| compound | symmetry | system | observed | method | remark | largest on-site spin moment [μB] |
|---|---|---|---|---|---|---|
| paramontroseite VO2 | - | - | - | HSE06 | - | 0.884 |
| TiPd2Zn3 (1 1 0) surface | P4mm | thickness t = 9.0 Å | - | LDA | - | 0.003 |
| MnNi14Sn | P4/mmm | - | - | HSE06 | doubtful: the cells may be in different spin or electronic states, so their differences needn't come from the stated change | 3.954 |
| wolframite-type NiMoO4 | P2/c | - | NiMoO4 (C2/m): ordered moment 1.62 μB (for Ni, 1.5 K, neutron powder diffraction) | GAM | not the ground state | 1.504 |
| CrN2 (11-20) surface | P-6m2 | thickness t = 9.4 Å | - | r2SCAN+rVV10 | doubtful | 2.457 |
| WMo2VTe8 | P-6m2 | - | - | LDA | doubtful: the moment doesn't fit the electron count, so bands are partly filled on this k-mesh | 0.772 |
| Sr3ScFe2O9 | P-3m1 | - | - | HISS | - | 3.403 |
| U3O8 (1 0 0) surface | Cmmm | thickness t = 3.5 Å | - | HSE06 | - | 0.849 |
| Na3HoCl6 (0 0 1) surface | P2_1/c | thickness t = 5.0 Å | - | mTASK | - | 3.916 |
| ScAlO3 perovskite | Pnma | Ta substituting for Al, 1 in 8 | - | r2SCAN | doubtful: differences from other cells or methods may come from unequal k-meshes, smearings or other settings | 0.649 |
| Rb2Co2NiS4 | Fmmm | - | - | r2SCAN+rVV10 | - | 1.013 |
| BaVF6 | R-3m | - | - | HSE06 | - | 0.837 |
| Ag2FeSnS4 | Fmm2 | - | - | r2SCAN | - | 3.283 |
| A-La2O3 | - | point defect Si_O (6-fold site), x_Si = 11.1% | - | PBEsol | doubtful: two programs disagree under PBEsol | 0.828 |
| Ag6NiF8 | R-3 | - | - | HSEsol | - | 1.769 |
| SrCuCo2F8 | Cmmm | - | - | HSE06 | - | 2.784 |